TaWB4 (P-6m2) by SCAN (remark: doubtful: it includes the strain energy of another functional's geometry) → ΔHf -0.4 eV atom⁻¹
HfSiO (P4/nmm) by PBEsol → wavenumber of the lowest-lying optical phonon at the Brillouin zone centre (negative if imaginary) 108.2 cm-1
NiAgCu2 (P4/mmm) by rSCAN (remark: doubtful: it includes the strain energy of another functional's geometry) → ΔHf 0.2 eV atom⁻¹
Y6ScInN8 (P2/m) by PET-MAD-S 1.6 (machine-learned potential) → atomic volume 14 Å³/atom
SrZn2Ag (P4/mmm) by PBE+D4 → mean density of states in a window of roughly ±0.2 eV centred on EF 0.531 states/eV per atom, mean carrier speed at the Fermi energy 5.156 10⁵ m/s
LaRu3Si2 (P6/mmm) by PBEsol → calculated density 8.442 g/cm^3, mean NN distance 2.556 Å, cell parameter a 5.614 Å, lattice constant c 3.591 Å, ⟨d⟩ from the Ru site to its 8 NNs 2.613 Å [measured: a = 5.676, c = 3.558 Å (powder XRD at room temperature)]
Sn2SSe (R-3m) by r2SCAN → ΔHf -0.4 eV atom⁻¹
VTi2NbSi8 (Amm2) by r2SCAN → mean density of states in a window of roughly ±0.4 eV centred on EF 0.387 states/eV per atom